Computed values

At the r2SCAN level, H at an interstitial site in Dy2Pd2Cd [#127] (remark: 4f moments left out) shows a binding energy of an extra hydrogen atom to the host lattice of 0.17 eV, a V(host + one H atom) − V(host) of 3.1 Å^3 and a ΔM_tot of the cell on adding one H atom of 0.00 Bohr magnetons. At the VASP (PBE, rigid bands) level, a Ge1Si2 film passivated with H on one side and H on the other at an areal hole density of 2.1×10¹³ cm⁻² shows a Stark shift of the band gap of 90 meV, a VG of -1.49 V and a capacitance equivalent thickness of 1.72 nm. In experiments on Cu4TiSe4 (P-43m), the smallest direct gap is 1.35 eV (cubic, Cu-disordered, powder, UV-Vis spectrophotometry). According to HSE06, Cu4TiSe4 [P-43m] has a computed band-gap energy of 2.13 eV. According to VASP (PBEsol), GeO2 doped to 10^20 cm⁻³ with aluminum and grown at 700 °C in 10^−4 bar of hydrogen with the anion chemical potential a fraction 0.3 of the way from the anion-poor to the anion-rich limit (remark: hydrogen from H2 or its compound with the anion, whichever gives it the lower chemical potential) has a position of the Fermi level at 300 K of 0.0815 eV, a log10 of the compensating charge concentration in cm⁻³ of 19.63 and a dopant chemical potential relative to saturation of 0.433 eV. At the HSE06+D3 level, BiHg4S2Cl5 [#4] shows a net magnetization of 0.00 μB/atom. According to r2SCAN, Rb2Sn2O3 [#74] has a computed Eg^dir of 1.79 eV. According to HSE (33% exact exchange) defect energies with mass action, ZnTe:Li ([Li] = 10^19.5 cm⁻³, growth temperature 1000 °C, anion share 1) has a log₁₀(p/cm⁻³) of 19.39 and a dopant chemical potential relative to saturation of -0.226 eV. According to r²SCAN+rVV10, HfCl2F2 [#139] has an E_form of -3.05 eV atom⁻¹.